r2SCAN predicts that ScNbS4 (P2) has a ΔH_f of -1.48 eV per atom. GW (G0W0 from r²SCAN) predicts that K2Ca3Si3O10 (P-1) has a calculated band gap of 7.16 eV. r2SCAN predicts that Dy2CuP2 (P6_3/mmc) has a ρ of 7.77 g/cc, an energy relative to competing phases of 39 meV atom⁻¹ and a D(E_F) of 0.29 per eV per atom. r²SCAN+rVV10 predicts that LiBaUN3 (Cmcm) has a ΔH_f of -1.35 eV per atom. r2SCAN predicts that Ta2WH2 (Imm2) has an atomic volume of 11.3 Å³ per atom. r²SCAN+rVV10 with independent particles and HSE06's gap, where absorption reaches 1 per μm gives P4S3 (R3m) (remark: by direct transitions alone, 0.52 eV above the indirect gap) an optical absorption edge taken at α = 1 μm⁻¹ of 3.72 eV. r²SCAN+rVV10 predicts that InNb6Te8 (P-3) has a maximum directional plasma frequency ω_p,max of 3.40 eV and a ħω_p,max − ħω_p,min of 2.90 eV. HSE06 predicts that MgCdSn2O6 (Amm2) has a calculated band gap of 3.01 eV. r2SCAN predicts that LiMgZnAl (F-43m) (spin-restricted) has a ΔH_f of -0.12 eV per atom. r2SCAN predicts that Li7Ba2Zn (I4/mmm) has a ρ of 2.24 g/cc, an energy relative to competing phases of 35 meV atom⁻¹, an atomisation energy per atom of 1.67 eV per atom and a D(E_F) of 0.51 per eV per atom. r²SCAN+D4 gives YBiO2Cl2 (P4/nmm) a net spin moment of 0.00 Bohr magnetons per atom. rev-vdW-DF2 gives ordered SClI (C2/c) a ΔH_f of -0.10 eV per atom. r2SCAN predicts that Y2BiIn3O9 (P6_3cm) has a ρ of 6.77 g/cc, an energy relative to competing phases of 28 meV atom⁻¹ and an atomisation energy per atom of 5.29 eV per atom. PBEsol, harmonic predicts that δ-LiAlO2 has a lowest Γ-point optical phonon frequency (PBEsol, negative if imaginary) of 185 cm^-1, a PBEsol wavenumber of the highest mode at q = 0 with no LO-TO correction of 630 cm^-1, a lowest phonon frequency at cell-doubling q-points (PBEsol, negative if imaginary) of 172 cm^-1, a most negative imaginary-mode wavenumber calculated with the PBEsol functional (0 if none) of 0 cm^-1, a maximum phonon frequency (PBEsol) of 831 cm^-1 and an average phonon wavenumber in GGA-PBEsol of 456 cm^-1. r²SCAN+rVV10 gives ThIrSb (F-43m) a calculated band gap of 0.55 eV. HSE06 gives FeN (F-43m) a calculated band gap of 1.56 eV. r2SCAN gives NbPdSi (Pnma) an atomic volume of 15.1 Å³ per atom. r²SCAN+rVV10, from the Fermi surface predicts that Ti5CuSb2 (I4/mcm) has an average plasma frequency of 2.43 eV. r2SCAN predicts that Ca3Mg4Si4 (Immm) has an atomic volume of 21.9 Å³ per atom. linear response in PBEsol predicts that ScIrSi2 (Pnma) has an electron-phonon coupling strength of 0.18. r²SCAN+rVV10 predicts that Ca2GaN (Cmcm) has an atomic volume of 20.1 Å³ per atom. PBE predicts that Ba2CaAu2 (Immm) has an atomic volume of 35.5 Å³ per atom. a learned potential, at 300 K with vibrations, on a structure that the potential relaxed and DFT didn't predicts that calcite-type FeBO3 (R-3c) has a mean atomic volume at T = 300 K from a machine-learned force field with lattice vibrations of 8.93 Å³ per atom. In experiments on it, the volume is 8.95 Å³/atom (diffraction). HSE06 gives cubic CdO2 (Pa-3) a calculated direct band gap of 3.20 eV.